Simulation summary

HISS predicts that CeNi [Cmcm] (+0.5% uniaxial strain along [010]) has a calculated band gap of 0.00 eV. In experiments on unstrained CeNi (Cmcm), the band gap is 0 eV (a metal, no gap).
PBEsol predicts that Zn₂Cd₂S₂SeTe [Aem2] has a formation energy of -0.57 eV/atom.
TASK gives TlLaIn₂Cl₆ [R3] a hole mass (harmonic mean over directions) of 2.141 m_e.
HSE06+D3(BJ) predicts that Ti₂VS₄Te₂ [P3m1] has a largest spin moment on one atom of 1.470 μB.
r2SCAN gives GeP2O6F2 [P-3] (on the lattice of TiP2O6F2) a calculated smallest direct gap of 5.434 eV.
HSE06 gives CaLa₃Rh₂Si₂ [P1] (remark: doubtful: it includes the strain energy of another functional's geometry) a formation energy of -0.82 eV/atom.
rigid-ion Morse (force field) predicts that TiSi₂O₆ [C2] (+2.4% uniaxial strain along [010]) has a volume of 14.7 Å³/atom.
MACE-MPA-0 (machine-learned potential) gives a sheet of As4S3Te3 (-1.5% biaxial strain in its plane) an energy relative to the unstrained cell of 1.721 meV/atom and a mean in-plane stress, positive in tension of -0.694 N/m.
HSE06 gives IrAg₇ [Fm-3m] (at 3 GPa) a density of states within about 0.2 eV of the Fermi level of 0.312 states/eV per atom.
r2SCAN gives FeRh₂S₄ [P-1] (+2% uniaxial strain along [001], other dimensions held) (remark: doubtful: the gap is so narrow that the bands may be crossed or inverted) a calculated band gap of 0.11 eV.
rVV10 gives CS₂ [P4₂/mnm] a volume of 25.8 Å³/atom.
PET-OMat-S+D3(BJ) (machine-learned potential) gives RbKBrI [P4/mmm] (+1.6% biaxial strain in the (110) plane) an energy relative to the unstrained cell of 2.264 meV/atom and a mean in-plane stress, positive in tension of 0.505 GPa.
r2SCAN predicts that NiCu₃Al [I4mm] (at 5 GPa) has a change in volume of -2.843 %.
PBEsol gives Pd₄Cu₃Ge [I4/mmm] (-1.2% biaxial strain in the (001) plane) a volume of 13.2 Å³/atom.
LDA predicts that Ir3RuO8 [Immm] (remark: doubtful: it includes the strain energy of another functional's geometry) has a formation energy of -1.33 eV/atom.
HSE06+BSE gives CsH₃Cd₂S₂O₁₀ [C2/m] a binding energy of the lowest direct exciton of 0.832 eV and a refractive index at 589 nm with excitons of 1.753.
rev-vdW-DF2 gives Bi₆S₄Se₂Te₃ [Cm] a mean electron effective mass of 0.14 m_e.
PET-OMat-S (machine-learned potential) predicts that AgZnBi [C2/m] has a volume of 23.1 Å³/atom.
vdW-DF-C09 predicts that rock-salt RbF [Fm-3m] has a mean electron effective mass of 0.46 m_e.
r2SCAN predicts that Ti₃Si₅C₈ [P3m1] (+1% biaxial strain in the (11-20) plane) has an energy relative to the unstrained cell of 2.980 meV/atom and a mean in-plane stress, positive in tension of 4.280 GPa.
r2SCAN+D3(BJ) predicts that C₃₄H₂₂S₄ [C2/m] has a hole mass (harmonic mean over directions) of 1.315 m_e.
PBEsol predicts that GdScSi [I4/mmm] (+1.5% biaxial strain in the (001) plane) has a density of states within about 0.2 eV of the Fermi level of 0.861 states/eV per atom, a spin polarisation near the Fermi level of 13.38 %, a largest spin moment on one atom of 6.986 μB, an energy relative to the unstrained cell of 4.529 meV/atom and a mean in-plane stress, positive in tension of 2.228 GPa.
r2SCAN predicts that MgC₂ [P4₂/mnm] (+1.6% biaxial strain in the (001) plane) has a volume of 13.0 Å³/atom.
r2SCAN predicts that Cu2CdGeTe4 [I-42m] (+2% uniaxial strain along [001], other dimensions held) has a mean distance to the nearest neighbour of 2.631 Å, a shortest distance from Cd to its first shell of neighbours of 2.856 Å and a longest distance from Cd to its first shell of neighbours of 2.856 Å.
r2SCAN gives InGa₂Al₃As₆ [P3m1] (-1.6% uniaxial strain along [11-20]) a volume of 23.5 Å³/atom.
rev-vdW-DF2+U gives La₃Si₂ [P4/mbm] a density of states within about 0.2 eV of the Fermi level of 1.119 states/eV per atom.
r2SCAN gives Nb₂Mo₅ [I4/mmm] (+1.6% uniaxial strain along [110], other dimensions held) a density of states within about 0.2 eV of the Fermi level of 0.511 states/eV per atom, an energy relative to the unstrained cell of 4.621 meV/atom and a uniaxial stress, positive in tension of 5.551 GPa.
r2SCAN+rVV10 predicts that TaMoN₂ [Pmm2] has a calculated band gap of 0.00 eV.
SG4 gives LiAg2TaSe4 [I-4] (-4.5% uniaxial strain along [100]) (remark: doubtful) a hole mass (harmonic mean over directions) of 1.489 m_e.
MACE-MPA-0 (machine-learned potential) predicts that CoPd₂Cu₃Sn₆ [P3m1] has a shear modulus (Hill average) of 27.87 GPa, a Young's modulus (Hill average) of 75.36 GPa, an elastic constant C11 of 111.9 GPa, an elastic constant C12 of 79.38 GPa, an elastic constant C13 of 60.62 GPa and an elastic constant C33 of 139.7 GPa.
LDA predicts that Cs2H2Te [C2/c] (+2% biaxial strain in the (010) plane, other dimensions held) (remark: doubtful) has a hole mass (harmonic mean over directions) of 2.442 m_e.
HSE06 predicts that MgCdBe₂S₄ [P3m1] has a density of 3.111 g/cm³, a mean distance to the nearest neighbour of 2.227 Å, a lattice constant a of 3.717 Å, a lattice constant c of 12.62 Å and a mean distance from the S site to its 4 nearest neighbours of 2.317 Å.